First-principles data

With vdW-DF, we obtain for orthorhombic Mo$_3$TaS$_8$ (Imm2, #44) (under uniaxial strain of +1% in the [001] direction) an average volume per atom of 20.3 Å3/atom.
Calculations on cubic ZnO (F$\bar{4}$3m, #216) with DFT (PBE) yield an average volume per atom of 12.4 Å3/atom. As measured, ZnO (P63mc) has a volume of 11.90 Å³/atom (298 K, diffraction).
Calculations on orthorhombic YSc$_4$N$_5$ (Immm, #71) with r²SCAN+rVV10 yield an average volume per atom of 12.0 Å3/atom.
With PET-OMAD-S (machine-learned potential), we obtain for orthorhombic Al$_3$GaSb$_4$ (Pmm2, #25) (at 8 GPa) an average volume per atom of 21.0 Å3/atom.
With DFT (PBE), we obtain for CoPd5Tl2B2 (P4/mbm) an average volume per atom of 15.1 Å3/atom.
Calculations on monoclinic SnSi$_7$C$_8$ (Cm, #8) (under biaxial strain of +1% in the (001) plane) with DFT (PBEsol) yield an average volume per atom of 11.1 Å3/atom.
With PET-OMAD-S (machine-learned potential), we obtain for monoclinic GaSbTe$_3$ (Cc, #9) an average volume per atom of 32.3 Å3/atom.
Calculations on monoclinic AlGa$_3$O$_6$ (Cm, #8) with GFN1-xTB (tight binding) yield an average volume per atom of 11.1 Å3/atom.